DFT results

crystal; symmetry; case; theory; volume per atom [Å³ per atom]; experimental value
spinel zinc gallate; Fd-3m; +1.5% uniaxial strain parallel to [110]; HSE06; 10.4; -
tetragonal TaScSr₂O₆; I4/m; -; r2SCAN; 13.1; -
monoclinic aluminum monosulfide; C2/m; -; rev-vdW-DF2; 21.8; -
monoclinic Rb₅CsC₂O₆F₂; Pm; -; vdW-DF2; 20.1; -
tetragonal silicon carbide; P4₂/mnm; -; GFN1-xTB (tight binding); 11.9; SiC (R3m): volume = 10.34 Å³/atom (diffraction)
tetragonal Pt₂IrNb₃; P4/mmm; -; LDA; 15.5; -
cubic TaHf₃As; Pm-3m; -; HSE06; 23.1; -
hexagonal SnZrHfN; P-6m2; -; MACE-MPA-0 (machine-learned potential); 17.1; -
SrGaTaS5; C2/c; -; r2SCAN; 23.4; -
hexagonal Ga₂CuAuO₄; P-6m2; -; LDA+U; 11.1; -
orthorhombic Ba₃Br₂Cl₄; Amm2; -; optB88-vdW; 32.0; -
WO3; P-421m; -; HISS; 13.6; WO3 (P21/c): volume = 13.22 Å³/atom (diffraction)
Ti4Bi2Sb5As; Amm2; +2.4% biaxial strain in the (010) plane; r2SCAN+D3(BJ)-ATM; 22.1; -
tetragonal GaHg₃Sr; I4mm; -1.5% uniaxial strain parallel to [100]; HSE06; 25.5; -
monoclinic Al₂In₄NSb₅; Pm; -; r2SCAN; 29.3; -
orthorhombic ZnCu₂GeS₂Se₂; Fmm2; -; r2SCAN+D3(BJ)-ATM; 19.8; -